| Crystal | Symmetry | System | Theory | Remark | Result | measured |
|---|---|---|---|---|---|---|
| Sn3MgO4 | P4mm | at a pressure of 1 GPa | rev-vdW-DF2 | - | average volume per atom 17 Å^3/atom | - |
| GaRu2Sc3 | P4/mmm | under biaxial strain of -2% in the (001) plane | DFT-HSE06 | - | calculated E_gap 0.0 eV | - |
| Au5Ni4 | I4/mmm | lattice parameters set to Pd4Au5 values | DFT-PBEsol | doubtful | spin polarisation in the vicinity of the Fermi level -64.92 % | - |
| SnFeLa3 | P4mm | - | DFT-PBEsol | - | N(E) within ~0.2 eV of EF 0.525 states/eV per atom | - |
| Co2Mn | Fd-3m | - | SCAN | doubtful: it includes the strain energy of another functional's geometry | ΔEf -0.1 eV atom⁻¹ | - |
| CsCl-type cobalt monosilicide | Pm-3m | uniaxial strain ∥ [001]: +1.6% | DFT-r2SCAN | - | net spin moment 0.5 μB/atom | - |
| GaWI6 | F-43m | - | PET-MAD-S 1.6 (machine-learned potential) | - | ΔEf -0.2 eV atom⁻¹ | - |
| Re2Mo2S3Te5 | P3m1 | at a pressure of 2 GPa | r²SCAN+rVV10 | - | lattice parameter along the a axis 3.388 angstrom; unit-cell parameter c 26.00 angstrom; ρ 8.343 g/cc; average nearest-neighbor distance 2.576 angstrom; d_min(Te–first shell) 2.678 angstrom; longest Te bond length in the first coordination shell 2.707 angstrom | - |
| HfFePd6 | P4/mmm | -1.6% biaxial strain in the (001) plane | DFT-PBEsol | - | strain-induced change in total energy 6.209 meV atom⁻¹; average in-plane stress (σxx + σyy)/2 (tensile > 0) -4.375 GPa | - |
| Sr4PBiO | I4mm | - | DFT-r2SCAN | - | average volume per atom 30 Å^3/atom | - |
| Ta5S8 | C2/m | under biaxial strain of +0.8% in the (100) plane | rev-vdW-DF2 | - | average volume per atom 18 Å^3/atom | - |
| Cu3Sb | Pm-3m | - | DFT-HSE06 | - | calculated E_gap 0.0 eV | - |
| AlZn2Nb | P4/mmm | - | optB88-vdW | - | ΔEf -0.3 eV atom⁻¹ | - |
| MgAs4O8 | P-1 | - | DFT-PBEsol | doubtful: it relaxed to a cell whose proportions differ from the given one's by over 8% | ΔEf -1.4 eV atom⁻¹ | - |
| cupric molybdate-III | - | under biaxial strain of +2% in the (001) plane | DFT-PBEsol | doubtful | average volume per atom 11 Å^3/atom | unstrained CuMoO4 (P-1): volume = 11.13 Å³/atom (diffraction) |
| Au2BaGeS2Se2 | P21212 | - | DFT-PBEsol | - | average volume per atom 26 Å^3/atom | - |
| Pd2RhFe5 | I4/mmm | - | DFT-PBEsol | - | ρ 9.692 g/cc; average nearest-neighbor distance 2.601 angstrom; lattice parameter along the a axis 5.334 angstrom; unit-cell parameter c 7.166 angstrom; ⟨dNN⟩ (Pd site, 12-fold coordination) 2.623 angstrom | - |
| C12H10N2Te2 | P1 | at a pressure of 4.5 GPa | HISS | - | calculated E_gap 2.2 eV | - |
| fcc Ir | Fm-3m | - | DFT (LDA) | - | average volume per atom 14 Å^3/atom | volume = 14.15 Å³/atom (diffraction) |
| C4H4I2CdN2 | C2/c | - | DFT (LDA) | - | electron band mass 1.66 m_0 | - |
| indium monoantimonide | Pmna | - | PET-MAD-S 1.6 (machine-learned potential) | - | average volume per atom 28 Å^3/atom | InSb (F-43m): volume = 34.12 Å³/atom (diffraction) |
| tungsten sulfide tetrabromide | P-1 | - | HSE06+D3(BJ) | doubtful | orientationally averaged effective hole mass (harmonic average) 1.741 m_0 | - |
| Pb2Ca | R-3m | - | SCAN | - | calculated E_gap 0.0 eV | - |
| Sn2TeO6 | P-31m | - | r²SCAN+D3(BJ) | - | K0 64 GPa | - |
| MnNb4 | C2/m | - | DFT-HSE06 | - | N(E) within ~0.2 eV of EF 0.644 states/eV per atom | - |
| Ag3Ni3Ru2 | Pmm2 | - | DFT-PBEsol | - | N(E) within ~0.2 eV of EF 1.080 states/eV per atom; spin polarisation in the vicinity of the Fermi level -35.37 %; largest on-site spin moment 1.459 Bohr magnetons | - |
| nickel disilicide | Pnnm | - | rSCAN | doubtful: it includes the strain energy of another functional's geometry | ΔEf -0.2 eV atom⁻¹ | NiSi2 (Fm-3m): formation enthalpy = -87.7 kJ/mol |
| AlGa4As2Sb3 | Imm2 | - | DFT-PBEsol | doubtful: the gap is so narrow that the bands may be crossed or inverted | calculated E_gap 0.1 eV | - |
| Ti2ZrMoO8 | P422 | - | DFT-r2SCAN | - | threshold energy for strong absorption (10 per micrometer) 3.606 eV; power reflection coefficient at 589 nm 20.11 %; RI at 589 nm 2.618; k at 589 nm 0.139; RI at 193 nm 2.615; k at 193 nm 1.920 | - |
| 2H-tantalum(IV) selenide | - | uniaxial strain ∥ [11-20]: -3% | HISS+SOC | - | N(E) within ~0.2 eV of EF 0.444 states/eV per atom | - |
| Ga4AsBi3 | R3m | - | DFT-PBEsol | - | ΔEf 0.0 eV atom⁻¹ | - |
| SnGeO3 | Cmcm | - | DFT-PBEsol | doubtful | orientationally averaged effective hole mass (harmonic average) 0.755 m_0 | - |